DFT results

Formula	Symmetry	Case	Method	Remark	Result	experiment
(010) orthorhombic Al5ZnIr6 surface	Cmmm, no. 65	-	r²SCAN	-	adsorption energy of whole H2O in r2SCAN -0.52 eV	-
tetragonal SnMg2GeN4	I-4, no. 82	-	r²SCAN	-	shear modulus 76 GPa; Young's modulus 194 GPa	-
orthorhombic gold(I) iodide	Cmcm, no. 63	-	HSE06+D3	-	net magnetic moment 0.00 μB/atom	-
orthorhombic Pt3Th	Cmcm, no. 63	-	r²SCAN	-	density 17.16 g/cm³; energy above competing phases 150 meV/atom; cohesive energy 6.75 eV/atom; states at Fermi level 0.52 per eV per atom	-
trigonal ScZn4Te6	P-3m1, no. 164	-	r²SCAN	-	volume 29.2 Å³/atom	-
GeOsSe	Pmn21	-	DD-RSH-CAM with spin-orbit coupling	-	calculated band gap 0.64 eV	-
tetragonal Os5W2SiB2	P4/mbm, no. 127	-	the RPA on formation and cohesion (on r2SCAN's orbitals)	-	formation energy by the RPA -0.22 eV per atom; cohesive energy by the RPA 7.81 eV per atom	-
monoclinic V12Ag11IF72	Pm, no. 6	-	r²SCAN	-	formation energy -2.53 eV/atom	-
monoclinic Ba4PoS3	C2/m, no. 12	-	HSE06	-	calculated least direct gap 2.37 eV; calculated band gap with spin-orbit coupling 1.75 eV	-
tetragonal niobium pentoxide	P42/m, no. 84	-	r²SCAN	-	shear modulus 34 GPa; Young's modulus 82 GPa	Nb2O5 (P2/m): shear modulus 58.5 GPa (polycrystal, 295 K, sonic resonance); Nb2O5 (phase not stated): Young's modulus 180 GPa (298 K)
tetragonal Fe5SiB2	I4/mcm, no. 140	-	r²SCAN	-	density 6.91 g/cm³; energy above competing phases -3 meV/atom; cohesive energy 5.31 eV/atom; states at Fermi level 0.52 per eV per atom	-
TaNbV16N18	P-6m2	-	PBEsol	-	calculated band gap 0.00 eV	-
tetragonal Pt3Ir2RhOsNi2Co	P4mm, no. 99	-	PBEsol	-	shear modulus 151 GPa; Young's modulus 387 GPa	-
BaSrLaAlO5	Ima2	-	an estimate of Ce³⁺'s light (PBEsol ΔSCF and a learned potential's force constants, scaled to measurement)	-	estimated energy of Ce³⁺'s 5d-4f emission 2.58 eV	-
monoclinic Nb8PbO21	P2/c, no. 13	-	r²SCAN	-	net magnetic moment 0.00 μB/atom	-
(101) tetragonal WBaS4 surface	I41/acd, no. 142	-	r2SCAN+rVV10	-	ionization energy 6.08 eV	-
tetragonal Ga4BN5	P-4m2, no. 115	-	r²SCAN	-	formation energy -0.62 eV/atom	-
orthorhombic Sn3TiO5	Pmc21, no. 26	-	HSEsol	-	calculated band gap 2.04 eV	-
chalcopyrite magnesium silicon phosphide	I-42d, no. 122	He_i	r²SCAN	-	binding energy of one added He atom -0.89 eV; volume that one added He atom takes up 4.5 Å³; change of the cell's net moment with one He atom added 0.00 μB	-
cubic Cu3SrLi4F12	Im-3, no. 204	-	a learned potential, on slabs that it relaxed and DFT didn't	-	mean surface energy of the equilibrium shape, from slabs that a learned potential relaxed and DFT didn't 0.68 J/m²; share of the equilibrium shape on its main form of face, from slabs that a learned potential relaxed and DFT didn't 92 %; flatness of the equilibrium shape, from slabs that a learned potential relaxed and DFT didn't 1; elongation of the equilibrium shape, from slabs that a learned potential relaxed and DFT didn't 1; sphericity of the equilibrium shape, from slabs that a learned potential relaxed and DFT didn't 0.92	-
tetragonal ordered Mg0.5Zn0.5Te	I-42d, no. 122	-	r²SCAN	-	bulk modulus 43 GPa	-
tetragonal HfMg2O4	P4122, no. 91	-	r2SCAN+rVV10	-	volume 11.6 Å³/atom	-
(116) chalcopyrite-ordered In0.5Ga0.5As surface	-	-	r2SCAN+rVV10	-	surface energy 0.91 J/m2	-
tetragonal Cd2Rh5B2As	P4/mbm, no. 127	-	LDA	-	shear modulus 69 GPa; Young's modulus 188 GPa	-
BaCuSi	P213	(210) surface	r²SCAN	-	surface energy 0.74 J/m2	-
tetragonal Be3Si3B2As8	P-4, no. 81	-	r2SCAN+rVV10	-	formation energy -0.18 eV/atom	-
rhombohedral Sb7Te	R-3m, no. 166	-	r2SCAN+rVV10	-	bulk modulus 26 GPa	-
(210) cubic PtZn6O8 surface	Fm-3m, no. 225	-	r²SCAN	may be polar	surface energy 1.40 J/m2	-
orthorhombic Mo3Ni2Cu2O12	Pnma, no. 62	-	r2SCAN+U	-	calculated band gap 0.52 eV	-
tetragonal AlReSi	I4mm, no. 107	-	PBEsol	-	formation energy -0.51 eV/atom	-
orthorhombic Al4SiC4	Pnma, no. 62	-	r²SCAN	-	formation energy -0.21 eV/atom	-
monoclinic BeSiB2N4	Pc, no. 7	-	HSE06	-	calculated least direct gap 6.63 eV; density 3.42 g/cm³	-